DFT results

We ran DFT (LDA) on hexagonal diamond Si ((0001)-plane biaxial strain: +3.6%) (remark: without LO-TO splitting) and found that its highest-frequency Γ mode without LO–TO splitting is 491 cm⁻¹. Measurements on unstrained Si (4-layer polytype, P63/mmc) find a highest zone-centre phonon of 516 cm⁻¹ (powder, Raman at room temperature).
When PbSnGe2 (No. 25) is calculated with DFT-PBEsol (remark: without LO-TO splitting), the highest-frequency Γ mode without LO–TO splitting is 223 cm⁻¹.
We ran SevenNet-l3i5+D3(BJ) (machine-learned potential) on SnCu2GeO6 (No. 146) (remark: without LO-TO splitting) and found that its highest-frequency Γ mode without LO–TO splitting is 627 cm⁻¹.
When a sheet of CuCa2O2Br2 is calculated with DFT (LDA) (remark: without LO-TO splitting), the highest-frequency Γ mode without LO–TO splitting is 677 cm⁻¹.